Computed values

ZnPtO3 [R3c] was studied in DFT (PBEsol), where its volume equals 11 Å³ per atom.
Within r2SCAN meta-GGA, Sc2Se2Te [Immm, #71] is found to have a volume of 27 Å³ per atom.
Hf2Ti2SSe7 [P3m1, #156] was studied in vdW-DF2, where its volume equals 26 Å³ per atom.
CsRbAuCl [F-43m, #216] was studied in PET-MAD-S 1.6+D3(BJ) (machine-learned potential), where its volume equals 34 Å³ per atom.
Within HSE06 hybrid DFT, Li2ThGeSe3S [Pm, #6] is found to have a volume of 23 Å³ per atom.
Ba3PbTa2O9 [P-3m1, #164] was studied in DFT (PBEsol), where its volume equals 16 Å³ per atom.
Within r2SCAN meta-GGA, PtIrAl2 [I-4m2, #119] is found to have a volume of 14 Å³ per atom.
Within mBEEF, MoPt2-type VPt2 [Immm] (+1% biaxial strain in the (001) plane) is found to have a volume of 14 Å³ per atom. Measurements on unstrained VPt2 (Immm) find a volume of 14.39 Å³/atom (diffraction).
Within HSE06 hybrid DFT, Ge3Se [Cmcm, #63] is found to have a volume of 20 Å³ per atom.
GaAl3N4 [P-43m, #215] (biaxially strained by +0.75% in the (111) plane) was studied in PET-OMAD-S+D3(BJ) (machine-learned potential), where its volume equals 11 Å³ per atom.
Ru3Zn [P4/mmm, #123] was studied in r2SCAN meta-GGA, where its volume equals 14 Å³ per atom.
Within DFT (PBEsol), CsRbCu4V2S8 [Pm, #6] is found to have a volume of 23 Å³ per atom.
Cs4ZnP2 [R-3m, #166] (biaxially strained by +1.6% in the (0001) plane) was studied in r2SCAN meta-GGA, where its volume equals 44 Å³ per atom.
Within DFT (PBEsol), InAl2BP4 [R3m] is found to have a volume of 19 Å³ per atom.
Within r2SCAN+rVV10, SrPb3O4 [Pm] is found to have a volume of 18 Å³ per atom.
cubic trizirconium tetranitride (biaxially strained by -1% in the (001) plane) was studied in r2SCAN meta-GGA, where its volume equals 11 Å³ per atom. As measured, unstrained Zr3N4 (I-43d) has a volume of 10.94 Å³/atom (diffraction).
Within DFT (PBEsol), HP-LaPdSn (uniaxial strain ∥ [11-20]: +3%) is found to have a volume of 23 Å³ per atom.
Within r2SCAN meta-GGA, K3RbTl4S4 [P3m1, #156] is found to have a volume of 33 Å³ per atom.
Cd2Zn2TeS3 [Cm, #8] was studied in SevenNet-0 (machine-learned potential), where its volume equals 25 Å³ per atom.
Within r2SCAN+D3(BJ)-ATM, CsAcSeTe [R3m, #160] (uniaxial strain ∥ [0001]: -2.4%) is found to have a volume of 42 Å³ per atom.
Cu5Ge [P2/m] was studied in PET-MAD-S 1.6 (machine-learned potential), where its volume equals 12 Å³ per atom.
Within M06-SX, CsCl-type IrAl is found to have a volume of 13 Å³ per atom.
Within r2SCAN meta-GGA, GaAl3As2Bi2 [Cm] is found to have a volume of 27 Å³ per atom.
Within DFT (PBEsol), In4PAs3 [C2/m, #12] is found to have a volume of 22 Å³ per atom.
CsRbAgCl7 [I-4m2, #119] was studied in DFT (PBEsol), where its volume equals 29 Å³ per atom.
Cd2SnPbAs4 [I-42m] was studied in r2SCAN meta-GGA, where its volume equals 29 Å³ per atom.
Within r2SCAN meta-GGA, CaOsPtSi2 [I-4m2, #119] is found to have a volume of 17 Å³ per atom.
Zr3NbZn2 [P4/mmm, #123] was studied in r2SCAN meta-GGA, where its volume equals 19 Å³ per atom.
K3SeH [Pm-3m, #221] was studied in r2SCAN meta-GGA, where its volume equals 27 Å³ per atom.
Within r2SCAN+rVV10, CaCo2SiGa [I4mm, #107] is found to have a volume of 15 Å³ per atom.
Within DFT (PBEsol), Cs3KS2 [P-4m2, #115] is found to have a volume of 41 Å³ per atom.
Within MACE-MPA-0 (machine-learned potential), silicon(IV) oxide [P21/c, #14] (biaxially strained by -1.5% in the (100) plane) (remark: doubtful: the cells may differ in a second way, such as a distortion that only some of them made, so their differences needn't come from the stated change) is found to have a volume of 15 Å³ per atom. In the lab, unstrained SiO2 (P3221) shows a volume of 12.57 Å³/atom (diffraction).